When Ag3Sb (Pmm2) is measured, a = 2.979, b = 4.813, c = 5.215 Å (diffraction, on the paper's own axes). When unstrained Ag3Sb (dyscrasite, Pmm2) is measured, the density is 9.75 g/cm³ (calculated from X-ray cell). At the r²SCAN level, dyscrasite (Ag3Sb) (Pmm2, #25) (under biaxial strain of -1% in the (100) plane) shows an a of 3.235 Å, a b-axis lattice constant of 4.664 Å, a lattice constant c of 5.188 Å, a ρ of 9.447 g/cm³, a mean NN distance of 2.911 Å and a shortest bond length from Ag to its first coordination sphere of 2.885 Å.